orthorhombic La2AlTaO7 [Cmmm, #65]
functional: SevenNet-0+D3(BJ) (machine-learned potential)
volume: 14 Å³/atom

Fe3Co6InAl2 [Immm], -1.2% biaxial strain in the (001) plane
functional: PBEsol
net magnetic moment: 1.2 μB/atom

Hf2TaNbC4 [Cmmm]
functional: PET-MAD-S 1.6 (machine-learned potential)
energy relative to the P2/m order: 14.51 meV/atom

nitratine (NaNO3) [R-3c, #167], +1% uniaxial strain along [11-20], other dimensions held
functional: r²SCAN
remark: doubtful
hole mass (harmonic mean over directions): 6.966 m_e

hexagonal ordered MoS0.5Se1.5 [P-6m2, #187]
functional: MS2
remark: doubtful: it includes the strain energy of another functional's geometry
formation energy: -0.7 eV/atom

monoclinic Y3In3AlGaN8 [Cm, #8], -1.2% uniaxial strain along [001]
functional: LDA
remark: doubtful
mean electron effective mass: 0.18 m_e

HgZnTe2 [R3m], +2.4% biaxial strain in the (0001) plane, other dimensions held
functional: PET-MAD-S 1.6 (machine-learned potential)
remark: without LO-TO splitting
highest zone-center phonon frequency: 165 cm-1

FeCo3 [Pm-3m]
functional: revPBE
net magnetic moment: 1.9 μB/atom

tetragonal BaTiO3 [P4mm, #99]
functional: HSE06
calculated band gap: 3.3 eV
expt.: band gap 3.3 eV (perovskite, approximate)

orthorhombic PbZrO3 [Amm2, #38]
functional: r²SCAN
lattice constant a: 4.138 Å
lattice constant b: 5.896 Å
lattice constant c: 6.022 Å
density: 7.832 g/cm³
mean distance to the nearest neighbour: 2.101 Å
shortest distance from Zr to its first shell of neighbours: 2.020 Å
expt.: a = 4.134, b = 5.89, c = 5.897 Å (diffraction, on the paper's own axes); PbZrO3 (Pbam): density 8.3 g/cm³

rhombohedral NiFe [R-3m, #166]
functional: LDA
net magnetic moment: 1.5 μB/atom
expt.: Fe0.5Ni0.5 (alloy, Fm-3m): saturation moment per atom 1.65 μB (magnetisation)

trigonal ordered Zr0.5Ti0.5Br1.5Cl1.5 [P31m, #157], +0.5% biaxial strain in the (0001) plane
functional: PBE+D3(BJ)
volume: 28 Å³/atom

hexagonal Ba2Au2CS [P-6m2, #187]
functional: PET-MAD-S 1.6 (machine-learned potential)
volume: 24 Å³/atom

MgLu2S4 [Fd-3m], +1.2% biaxial strain in the (001) plane
functional: PBEsol
energy relative to the unstrained cell: 1.489 meV/atom
mean in-plane stress, positive in tension: 0.882 GPa

C14 TaCr2, -1.2% biaxial strain in the (11-20) plane
functional: PBE
volume: 14 Å³/atom
expt.: unstrained TaCr2 (P63/mmc): volume 14.11 Å³/atom (diffraction)

WO3 [Pm-3m]
functional: PBE
volume: 14 Å³/atom
expt.: WO3 (P21/c): volume 13.24 Å³/atom (diffraction)

trigonal ordered Mg0.25Zn0.75O [P3m1, #156], -2% uniaxial strain along [0001]
functional: GW (G0W0@PBE)
calculated smallest direct gap: 2.594 eV
expt.: Mg0.25Zn0.75O (alloy, P63mc): band gap 3.83 eV (film, optical absorption)

rhombohedral Zr4CN3 [R-3m, #166], -1.2% biaxial strain in the (0001) plane
functional: PBEsol
lattice constant a: 3.204 Å
lattice constant c: 32.06 Å
density: 7.322 g/cm³
mean distance to the nearest neighbour: 2.273 Å
shortest distance from N to its first shell of neighbours: 2.268 Å
longest distance from N to its first shell of neighbours: 2.309 Å

La3YO4Cl4 [I4mm]
functional: PBE
volume: 19 Å³/atom

trigonal MoSeS [P-3m1, #164], +1.6% biaxial strain in the (0001) plane, other dimensions held
functional: PET-OMat-S+D3(BJ) (machine-learned potential)
energy relative to the unstrained cell: 7.285 meV/atom
mean in-plane stress, positive in tension: 3.768 GPa

trigonal ordered In0.75Ga0.25Te0.5S0.5 [P3m1, #156]
functional: PET-MAD-S 1.6+D3(BJ) (machine-learned potential)
volume: 29 Å³/atom

trigonal In2AlAs3 [P3m1, #156]
functional: PBEsol
calculated smallest direct gap: 0.173 eV

TaNb3N4 [P-6m2], +1.5% biaxial strain in the (0001) plane, other dimensions held
functional: PBE
remark: doubtful
density of states within about 0.2 eV of the Fermi level: 0.101 states/eV per atom

orthorhombic TiSiO4 [Cmmm, #65], -1% biaxial strain in the (001) plane
functional: PET-OMat-S (machine-learned potential)
remark: without LO-TO splitting
highest zone-center phonon frequency: 848 cm-1